Computed values

r2SCAN+rVV10 predicts that FeLiSe₂ in Pc has an atomic volume of 22.8 Å3/atom. r2SCAN+U gives TiF2 in Amm2 a ΔE_f of -3.17 eV/atom. r2SCAN predicts that ZnGeAs2 in P-4m2 has a theoretical VBM–CBM gap of 0.00 eV. Experimentally, ZnGeAs2 (I-42d) has a band gap of 1.15 eV. r2SCAN predicts that BN₃U₃ in P2/m has a mass per unit volume of 13.55 g/cm^3, an energy above the convex hull of competing phases of 242 meV/atom, a cohesive energy per atom of 6.43 eV/atom and a N(E_F) of 0.56 per eV per atom. r2SCAN predicts that AuF₆Li₂ in P4₂/mnm has a total magnetic moment per atom of 0.00 μB per atom. r2SCAN gives LaCuO2 in Pa-3 a mass per unit volume of 6.55 g/cm^3 and a cohesive energy per atom of 5.74 eV/atom. r2SCAN predicts that CuF₆Mn in P2/c has a mass per unit volume of 4.16 g/cm^3, an energy above the convex hull of competing phases of 18 meV/atom and a cohesive energy per atom of 3.88 eV/atom. r2SCAN gives NiSi₂Y in Immm a mass per unit volume of 5.23 g/cm^3, an energy above the convex hull of competing phases of 91 meV/atom, a cohesive energy per atom of 5.31 eV/atom and a N(E_F) of 0.35 per eV per atom. r2SCAN+rVV10 predicts that K2PtBr4 in P4/mmm has a mass per unit volume of 4.33 g/cm^3, an energy above the convex hull of competing phases of 36 meV/atom and a cohesive energy per atom of 3.25 eV/atom. PBE gives AlGdSi in I4₁md a K_0 of 83 GPa. PBE predicts that Sr7Se2Cl10 in C2/m has an atomic volume of 32.7 Å3/atom. r2SCAN gives CrGe₃O₈ in Cmmm a total magnetic moment per atom of 0.00 μB per atom. r2SCAN gives UO₃ (uranium trioxide) in P4/mbm a mass per unit volume of 6.53 g/cm^3 and a cohesive energy per atom of 6.73 eV/atom. Measurements on UO3 (α) find a density of 8.34 g/cm³ (293 K). r2SCAN predicts that YBO₃ (yttrium borate) in C222₁ has a total magnetic moment per atom of 0.00 μB per atom. r2SCAN+rVV10 gives Li₁₃N₃S₂ in Amm2 a ΔE_f of -0.76 eV/atom. r2SCAN+rVV10 predicts that Nb₃S₆Sn in P6₃22 has a ΔE_f of -1.19 eV/atom. PBEsol+DMFT at 600 K, paramagnetic predicts that Mn3(BO3)2 in R-3 (double counting: following, kelvin: 600) has a DMFT band gap in the paramagnetic phase of 4.8 eV, a largest PM-state long-lived site magnetic moment along one axis calculated with DMFT of 4.9 μ_B and a max. local √⟨m_z²⟩ (DMFT) of 4.87 μ_B. rev-vdW-DF2 predicts that PbIBr (lead bromide iodide) in Pnma has a total magnetic moment per atom of 0.00 μB per atom. r2SCAN predicts that GdLuSSe in R3m has a total magnetic moment per atom of 0.00 μB per atom. a Pourbaix diagram (r2SCAN+rVV10, with tabulated energies of ions and oxides) predicts that GaOSe in P2₁ has a highest atomic fraction in aqueous or gaseous species (excluding O and H atoms) at pH 1 over the potential range −0.7 to 0.7 V of 100 %, a volume ratio of oxygen-containing solid products to the parent phase at its least stable potential between −0.7 and 0.7 V at pH 1 of 0.0 and a maximum Pourbaix decomposition energy at pH 1 from −0.7 to 0.7 V of 0.57 eV/atom. r2SCAN gives LiZrIrSn in P63mc an atomic volume of 18.1 Å3/atom. PBE gives CrRu₂Si in Fm-3m an atomic volume of 12.9 Å3/atom. the Hubbard-I limit (on PBEsol, with multiplets scaled to measurement) gives CeB₆ (cerium hexaboride) in Pm-3m a valence of the f ion in the Hubbard-I limit of 3 and a Hubbard-I excitation energy for fⁿ → fⁿ⁺¹ + valence-band hole of 3.3 eV. r2SCAN+U gives CrF₄Li₂ in P4/mcc a maximum local moment m_max of 2.82 μ_B, a saturation magnetization of 0.00 T and an energy gain of the FM state over the most stable alternative spin configuration of -375 meV per magnetic atom.